Computed values

## zinc-blende magnesium selenide (F-43m)
DFT-r2SCAN results
theoretical density: 3.261 g cm⁻³
mean nearest-neighbour (NN) spacing: 2.575 Å
unit cell dimension a: 5.947 Å
min. NN distance for Mg: 2.575 Å
experimental value: MgSe (rock salt, Fm-3m): density = 4.21 g/cm³

## Zr3Te4 (R-3m)
rVV10 results
c33: 58.02 GPa
c44: 9.23 GPa
Voigt-Reuss-Hill Poisson ratio ν_VRH: 0.368

## Pd3PtNb2 (Pmm2)
SCAN+rVV10 results
mean atomic volume: 15.3 Å^3/atom

## InGaNAs (Pmn2_1), -2% biaxial strain in the (001) plane
DFT-r2SCAN results
average DOS within approximately ±0.2 eV of the Fermi level: 0.019 states/eV per atom
strain energy: 6.417 meV per atom
average of the two in-plane principal stresses (tension taken as positive): -2.802 GPa

## CdPt2La2 (C2/m)
WC results
computed bandgap energy: 0.00 eV

## HfTlRbF6 (P312)
PET-MAD-S 1.6 (machine-learned potential) results
E_f: -3.41 eV per atom

## W3Ta (Immm), +2% biaxial strain in the (001) plane
DFT-HSE06 results
remark: without LO-TO splitting
ω_max(Γ): 213 cm⁻¹

## Sc2N (I4_1/amd)
DFT-PBEsol results
lowest zone-center optical phonon frequency (negative if imaginary): 202.4 cm⁻¹
phonon-limited basal-plane resistivity at room temperature: 87.61 μΩ-cm
c-axis electron-phonon resistivity at room temperature: 58.35 μΩ-cm
electron-phonon coupling constant λ: 0.606
electronic mean free path ℓ at room temperature: 2.581 nm

## Zn2HgCd3Te3Se3 (Cm)
PBEsol+D3(BJ) results
remark: doubtful: it includes the strain energy of another functional's geometry
energy relative to the composition-weighted average of Cd3HgZn2Te6 and Cd3HgZn2Se6 in their Cm forms: 9.867 meV per atom

## nickel oxide (NiO) (R-3m), -0.75% uniaxial strain along [11-20]
DD-PBE0 results
maximum local spin moment: 1.422 Bohr magnetons
experimental value: unstrained NiO (rhombohedral, R-3m): ordered moment = 2 μB (for Ni, neutron diffraction)

## zinc-blende InSb (F-43m), at 2 GPa
SCAN results
mean atomic volume: 33.1 Å^3/atom
experimental value: InSb (F-43m) at ambient pressure: volume = 33.98 Å³/atom (diffraction)

## BaZrN2 (P4/nmm)
DFT-HSE06 results
computed bandgap energy: 2.09 eV
experimental value: band gap = 1.97 eV (polycrystal, optical absorption edge)

## Zr6Sr5BaO18 (P-6m2)
DFT-PBEsol results
mean atomic volume: 14.7 Å^3/atom

## C49 hafnium disilicide, +1% biaxial strain in the (010) plane
DFT-PBEsol results
lowest zone-center optical phonon frequency (negative if imaginary): 111.0 cm⁻¹

## Lu5YO9 (P3m1)
DFT-HSE06 results
computed bandgap energy: 5.61 eV

## RuMnHf2 (Fm-3m)
DFT-PBEsol results
Debye temperature from elastic constants: 332.8 K